Calculated properties

r2SCAN gives BaBi2O4 in C2/m a calculated least direct gap of 3.23 eV.

HSE06 predicts that Cu2CdSiTe3Se in Cm has a calculated least direct gap of 1.27 eV.

HSE06 gives AlSb a calculated least direct gap of 2.31 eV and a calculated band gap with spin-orbit coupling of 1.54 eV. Experiment gives it a smallest direct gap of 2.22 eV and a band gap of 1.6 eV (300 K).

HSE06 gives monoclinic Hg₂BeTe₃ in Cc a calculated least direct gap of 1.10 eV.

HSE06 gives tetragonal Sr₃SnO₅ in I4/mcm a calculated least direct gap of 2.69 eV.

HSE06 predicts that trigonal Hf₂(CN₂)N₂ in P3̄m1 has a calculated least direct gap of 3.90 eV.

r²SCAN+rVV10 predicts that orthorhombic Tl₂HgTe₂ in Pnma (NSP calculation) has a calculated least direct gap of 1.05 eV.

r2SCAN gives triclinic Y₂Te₅O₁₃ in P1̄ a calculated least direct gap of 3.53 eV.